{"formula": "1T-ZrS2", "xc": "HSE06", "ΔE_f [eV/atom]": -1.74, "observed": "formation enthalpy = -135.3 kcal/mol (298 K)"}
{"formula": "YAG (Y3Al5O12)", "xc": "r²SCAN", "cell parameter a [Å]": 12.011, "observed": "a = 12.002 Å (garnet)"}
{"formula": "cubic KMnF3", "xc": "MS2", "bulk modulus K [GPa]": 69, "observed": "bulk modulus = 64.9 GPa (adiabatic)"}
{"formula": "AgAuTe4", "sg": "P2/c", "xc": "LDA", "cell parameter a [Å]": 8.732, "unit-cell edge length b [Å]": 4.291, "lattice constant c [Å]": 10.061, "lattice parameter β [deg]": 124.52, "observed": "b = 4.478 Å (X-ray structure refinement, on the paper's own axes)"}
{"formula": "tetragonal Nb5Si3", "sg": "I4/mcm, No. 140", "xc": "r²SCAN+rVV10", "cell parameter a [Å]": 6.574, "lattice constant c [Å]": 11.857, "observed": "a = 10.08, c = 5.077 Å (β (T1))"}
{"formula": "eulytite (Bi4Si3O12)", "xc": "PBE+D3", "remark": "of the electrons alone, at long wavelengths", "refractive index (RI)": 2.07, "Δn": 0.000, "observed": "refractive index = 2.05 (eulytine, at 589 nm)"}
{"formula": "alpha-CdSO4", "sg": "Pmn21", "xc": "PBE0", "computed E_g^dir [eV]": 6.22}
{"formula": "Rb2In2(Te4O10)(TeO3)2", "sg": "P-1", "xc": "PBE", "volume per atom [A^3/atom]": 18.5, "observed": "volume = 17.27 Å³/atom (298 K, diffraction)"}
{"formula": "β-Nb3Br8", "xc": "r²SCANh", "volume per atom [A^3/atom]": 27.1, "observed": "volume = 25.64 Å³/atom (diffraction)"}
{"formula": "olivine Co2SiO4", "xc": "r²SCAN+D3", "remark": "D3 may have made this false", "volume per atom [A^3/atom]": 10.4, "observed": "volume = 10.62 Å³/atom (diffraction)"}
{"formula": "orthorhombic AlOCl", "sg": "Pmmn, No. 59", "xc": "SCAN", "cell parameter a [Å]": 3.140, "unit-cell edge length b [Å]": 3.614, "lattice constant c [Å]": 7.980, "observed": "a = 3.61, b = 3.62, c = 7.67 Å (diffraction, on the paper's own axes)"}
{"formula": "rhombohedral TlBiTe2", "sg": "R-3m, No. 166", "xc": "vdW-DF3-opt2", "ΔE_f [eV/atom]": -0.28}
{"formula": "zabuyelite (Li2CO3)", "xc": "r²SCANh", "remark": "of the electrons alone, at long wavelengths", "refractive index (RI)": 1.52, "Δn": 0.135, "observed": "refractive index = 1.43 (monoclinic, at 589 nm, lower of two listed values)"}
{"formula": "cubic CoPt3", "sg": "Pm-3m, No. 221", "xc": "vdW-DF2", "m_spin(Co) [Bohr magnetons]": 2.07, "m_spin(Pt) [Bohr magnetons]": 0.32, "observed": "ordered moment = 1.64 μB (for Co, polarized neutron diffraction), ordered moment = 0.26 μB (for Pt, polarized neutron diffraction)"}
{"formula": "orthorhombic HgCl2", "sg": "Pnma, No. 62", "xc": "revTPSS", "remark": "it relaxed far from the starting structure", "volume per atom [A^3/atom]": 37.5, "observed": "volume = 27.37 Å³/atom (diffraction)"}
{"formula": "monoclinic KSb5S8", "sg": "Pc, No. 7", "xc": "PBE0", "ΔE_f [eV/atom]": -0.43}
{"formula": "hexagonal Ta4AlC3", "sg": "P63/mmc, No. 194", "xc": "r²SCAN", "remark": "the same as without the splitting, since it is a metal in r²SCAN", "highest Γ phonon frequency (with NAC) [cm^-1]": 680}
{"formula": "tetragonal Sc2Co", "sg": "I4/mcm, No. 140", "xc": "PBE", "ΔE_f [eV/atom]": -0.26, "observed": "formation enthalpy = -80.2 kJ/mol, or -0.277 eV per atom (give or take 0.02, by direct synthesis calorimetry)"}
{"formula": "cubic La2Zr2O7", "sg": "Fd-3m, No. 227", "xc": "r²SCAN+D3", "computed E_g^dir [eV]": 4.56}
{"formula": "trigonal Ba3Bi2TeO9", "sg": "P-3c1, No. 165", "xc": "optB88-vdW", "cell parameter a [Å]": 6.245, "lattice constant c [Å]": 14.853, "observed": "a = 6.183, c = 14.864 Å (diffraction)"}
{"formula": "Mn3Al2Si3O12 garnet", "xc": "r²SCAN+D4", "isotropic shear modulus [GPa]": 95.4, "Young's modulus of a randomly oriented polycrystal [GPa]": 244, "Poisson's ratio (polycrystalline average)": 0.277, "stiffness matrix element C11 [GPa]": 314, "stiffness matrix element C12 [GPa]": 116, "stiffness matrix element C13 [GPa]": 116, "observed": "shear modulus = 96.3 GPa (Brillouin scattering), Poisson's ratio = 0.274 (garnet, single crystal, 298 K, Hill average of single-crystal constants, resonance), C11 = 309.5 GPa (spessartite, garnet, single crystal, 298 K, 95 mol% spessartite), C12 = 113.5 GPa (spessartite, garnet, single crystal, 298 K, 95 mol% spessartite)"}
{"formula": "orthorhombic Pb3Bi2S6", "sg": "Cmcm, No. 63", "xc": "BEEF-vdW", "ΔE_f [eV/atom]": -0.49}
{"formula": "As2O5", "sg": "P212121", "xc": "PBEsol", "computed E_g^dir [eV]": 1.81}
{"formula": "C14 TiCr2", "sg": "P63/mmc, No. 194", "xc": "RPBE", "m_spin(Ti) [Bohr magnetons]": 0.00, "m_spin(Cr) [Bohr magnetons]": 0.00}
{"formula": "infinite-layer LaNiO2", "xc": "LDA", "cell parameter a [Å]": 3.843, "lattice constant c [Å]": 3.329, "observed": "a = 3.958, c = 3.363 Å (infinite-layer tetragonal, 300 K, powder XRD)"}
{"formula": "CsCl-type RuGa", "xc": "vdW-DF2", "m_spin(Ru) [Bohr magnetons]": 0.00}
{"formula": "1T-NiTe2", "xc": "r²SCAN+D4", "cell parameter a [Å]": 3.851, "lattice constant c [Å]": 5.305, "observed": "a = 3.861, c = 5.297 Å (CdI2 type)"}
{"formula": "c-In2O3", "xc": "HSE06", "computed E_g^dir [eV]": 2.67, "observed": "band gap = 2.9 eV (cubic bixbyite)"}
{"formula": "C15 LaAl2", "xc": "r²SCAN+D3", "stiffness matrix element C33 [GPa]": 152, "stiffness matrix element C44 [GPa]": 44.6, "stiffness matrix element C66 [GPa]": 44.6}
{"formula": "pseudo-hollandite TlCr5Se8", "xc": "vdW-DF-cx", "net magnetic moment μ [μB/atom]": 0.21}
{"formula": "KEuGeS4", "sg": "P21", "xc": "optB88-vdW", "ΔE_f [eV/atom]": -1.23}
{"formula": "rock-salt RbCl", "sg": "Fm-3m", "xc": "optB88-vdW", "longitudinal acoustic velocity (v_L) [km s⁻¹]": 3.24, "transverse elastic wave velocity [km s⁻¹]": 1.74, "Debye temperature [K]": 165, "observed": "longitudinal speed of sound = 3.07 km/s (rock salt, 298 K, Hill average from single-crystal stiffnesses, ultrasonic pulse), transverse speed of sound = 1.643 km/s (rock salt, 295 K, Hill average from single-crystal stiffnesses, ultrasonic pulse), Debye temperature = 165 K (calorimetric, low-temperature limit)"}